* Hf2Zr2Co2In5 in Pbam: r2SCAN meta-GGA average volume per atom 19.9 Å³ per atom
* Cu2HgSnTe2Se2 in C2: HSE06+D3 average volume per atom 26.2 Å³ per atom
* Na6MgO4 in P63mc: r2SCAN meta-GGA average volume per atom 13.1 Å³ per atom
* BaMnB$_{2}$O$_{5}$ in P2$_{1}$/c: r2SCAN+U average volume per atom 13.0 Å³ per atom
* AgInTeSe in I2$_{1}$2$_{1}$2$_{1}$: r2SCAN meta-GGA average volume per atom 31.0 Å³ per atom
* CuAl3P2Se2 in P-4m2: r2SCAN meta-GGA average volume per atom 21.1 Å³ per atom
* PtGa$_{3}$(NO$_{2}$)$_{4}$(NO$_{3}$)$_{16}$ in C2: r2SCAN+rVV10 average volume per atom 11.9 Å³ per atom
* LaHfPd$_{6}$ in P4/mmm: r2SCAN meta-GGA average volume per atom 17.1 Å³ per atom
* tau-Co$_{23}$B$_{6}$: r2SCAN meta-GGA average volume per atom 9.6 Å³ per atom [measured: volume 9.87 Å³/atom (diffraction)]
* A-site-ordered perovskite LaCu$_{3}$Cr$_{4}$O$_{12}$: r2SCAN+U average volume per atom 9.8 Å³ per atom
* Ti$_{2}$Cr$_{2}$C$_{3}$ in R$\bar{3}$m: GGA-PBEsol average volume per atom 9.8 Å³ per atom
* AgCu$_{2}$SbS$_{4}$ in I$\bar{4}$2m: r2SCAN meta-GGA average volume per atom 20.8 Å³ per atom
* ordered Cd$_{0.5}$Zn$_{0.5}$S in P$\bar{4}$m2: r2SCAN meta-GGA average volume per atom 22.3 Å³ per atom
* Zr$_{4}$PdGa in P4/mcc: r2SCAN meta-GGA average volume per atom 20.3 Å³ per atom
* HfSnNb2(PO4)6 in R3: r2SCANh average volume per atom 14.5 Å³ per atom
* Ba$_{2}$Ti$_{11}$O$_{24}$ in P1: r2SCAN meta-GGA average volume per atom 12.2 Å³ per atom
* olivine-type Cd$_{2}$GeO$_{4}$ in Pnma: HSEsol average volume per atom 13.4 Å³ per atom [measured: volume 13.54 Å³/atom (diffraction)]
* Fe2USi2 in I4/mmm, spin polarization neglected: r2SCAN meta-GGA average volume per atom 14.2 Å³ per atom
* Ni$_{2}$V$_{4}$O$_{9}$ in Cc: r2SCAN+rVV10 average volume per atom 9.6 Å³ per atom
* ScIn$_{15}$Sb$_{16}$ in Cm: r2SCAN+rVV10 average volume per atom 34.8 Å³ per atom
* Mg$_{2}$SiSe$_{4}$ in Pnma: r2SCAN+rVV10 average volume per atom 23.1 Å³ per atom
* PdCu$_{2}$Zn$_{5}$ in I4/mmm: r2SCAN meta-GGA average volume per atom 13.2 Å³ per atom
* ScAsTe in P4/nmm: r2SCAN+D4 average volume per atom 22.0 Å³ per atom
* Nb$_{2}$Cr$_{2}$C$_{3}$ in R$\bar{3}$m: r2SCAN+rVV10 average volume per atom 11.2 Å³ per atom
* UFe4Al8 in No. 139: r2SCAN meta-GGA average volume per atom 14.7 Å³ per atom
* Ru$_{4}$ZnP$_{2}$ in Pnma: r2SCAN meta-GGA average volume per atom 13.3 Å³ per atom
* Ta2WBe2 in P4/mbm: r2SCAN meta-GGA average volume per atom 13.4 Å³ per atom
* Tl$_{4}$V$_{2}$O$_{7}$ in P$\bar{3}$m1: r2SCAN meta-GGA average volume per atom 18.3 Å³ per atom [measured: volume 18.17 Å³/atom (293 K, diffraction)]
* HfIrSn in P$\bar{6}$2m: r2SCAN meta-GGA average volume per atom 19.0 Å³ per atom
* NaCa$_{3}$Pd$_{8}$ in R3m: r2SCAN meta-GGA average volume per atom 18.5 Å³ per atom
* K3V3O8 in P-3m1: r2SCAN+U+rVV10 average volume per atom 14.2 Å³ per atom
* Ca$_{2}$In$_{2}$S$_{5}$ in P$\bar{3}$m1: r2SCAN+rVV10 average volume per atom 24.9 Å³ per atom